DFT results

When WB4 (hexagonal hP10, P63/mmc) is measured, the bulk modulus is 262.5 GPa (single crystal, 295 K, single-crystal X-ray diffraction under pressure to 54 GPa).
Task: estimate the PET-OMAD-S (machine-learned potential) result for WB₄ (P6₃/mmc).
Answer: bulk modulus 270 GPa

Q: What does GGA-PBEsol give for KRbNa₂Se₂ (P4mm)?
A: The bulk modulus is 21 GPa.

Q: What does PET-OMat-S (machine-learned potential) give for Cd3Hg2Zn2Te7 (R3m)?
A: The bulk modulus is 36 GPa.

Q: What does PET-OMAD-S (machine-learned potential) give for Pb₇HgTe₈ (Pmmm)?
A: The bulk modulus is 42 GPa.

When NiS2 (Pa-3) is measured, the bulk modulus is 109 GPa (vaesite, linear P-V fit to 4 GPa, static compression).
Task: estimate the PET-OMAD-S (machine-learned potential) result for pyrite-type NiS₂.
Answer: bulk modulus 109 GPa

Q: What does optB88-vdW give for CaHfN2 (P4/nmm)?
A: The bulk modulus is 123 GPa.

Task: estimate the PET-OMAD-S (machine-learned potential) result for Sc₃MgGa₂ (P4/mmm).
Answer: bulk modulus 63 GPa

Task: estimate the HSE result for TiAgZn (P-6m2).
Answer: bulk modulus 110 GPa

Q: What does HSE give for Hf₂Al (I4/mmm)?
A: The bulk modulus is 118 GPa.

Q: What does GGA-PBEsol give for SnGe₅S₂Te₄ (Cm)?
A: The bulk modulus is 44 GPa.

Q: What does GGA-PBEsol give for Be2AsP7 (P1)?
A: The bulk modulus is 57 GPa.

Q: What does GGA-PBEsol give for MgHfIrGa (F4̄3m)?
A: The bulk modulus is 158 GPa.